Calculated properties

[DFT-r2SCAN] RuB2 (Pmmn): cell parameter a = 2.868 Å, unit-cell parameter b = 4.643 Å, c lattice constant = 4.039 Å, mass per unit volume = 7.577 g/cm³, average nearest-neighbor distance = 1.931 Å, shortest B–X distance (X in the first shell) = 1.819 Å; vs lab value: a = 2.865, b = 4.645, c = 4.045 Å (diffraction, on the paper's own axes), density = 7.567 g/cm³ (X-ray)
[DFT-r2SCAN] Li5AgCu4 (Cmmm): density of states within about 0.2 eV of the Fermi energy = 0.299 states/eV per atom
[DFT-r2SCAN] CsLuS₂ (P6₃/mmc, hexagonal): mean atomic volume = 27.8 Å^3/atom
[SCAN+rVV10] Ir₂RhTe₃S₆ (C2/m, monoclinic): density of states within about 0.4 eV of the Fermi energy = 0.266 states/eV per atom